Calculated properties

| Formula | Symmetry | Case | Functional | Remark | Result | experiment |
|---|---|---|---|---|---|---|
| AuInSn | F4̄3m, no. 216 | - | LDA | - | lowest zone-center optical phonon frequency (negative if imaginary) 118.9 cm⁻¹ | - |
| Nb5Pt | C2/m | - | r²SCAN+SOC | - | atomic volume 17 Å³ per atom | - |
| titanium diselenide (TiSe₂) | Pnma, no. 62 | - | r²SCAN | doubtful: it relaxed to a cell whose proportions differ from the given one's by over 8% | atomic volume 19 Å³ per atom | TiSe2 (P-3m1): volume 21.60 Å³/atom (diffraction) |
| WMoRu3Ag3 | Amm2 | - | PET-OMAD-S (machine-learned potential) | - | bulk modulus B 198 GPa | - |
| NaCaP | F4̄3m, no. 216 | - | LDA | - | formation energy from the elements -0.9 eV atom⁻¹ | - |
| Sc₂WB₆ | P6/mmm, no. 191 | - | LDA | - | atomic volume 9 Å³ per atom | - |
| ZrNbSe4 | P2/m | - | vdW-DF3-opt2 | - | computed band gap Eg 0.0 eV | - |
| Sb2S2Te | R-3m | -0.75% biaxial strain in the (0001) plane | optB86b-vdW | - | computed direct gap Eg,dir 0.806 eV | - |
| AlBr₂ | C2/m, no. 12 | at the lattice parameters of GaBr₂ | PBEsol+D4 | doubtful: it relaxed to a cell whose proportions differ from the given one's by over 8% | lowest zone-center optical phonon frequency (negative if imaginary) 26.07 cm⁻¹ | - |
| Rb2CdF2I2 | I4/mmm | - | CAM-B3LYP | - | computed direct gap Eg,dir 6.479 eV | - |
| ZrAgGa | F4̄3m, no. 216 | - | HSE | doubtful: it includes the strain energy of another functional's geometry | formation energy from the elements -0.1 eV atom⁻¹ | - |
| Ta₄CuNi₂ | Cmmm, no. 65 | - | EAM (force field) | - | lowest zone-center optical phonon frequency (negative if imaginary) 69.74 cm⁻¹ | - |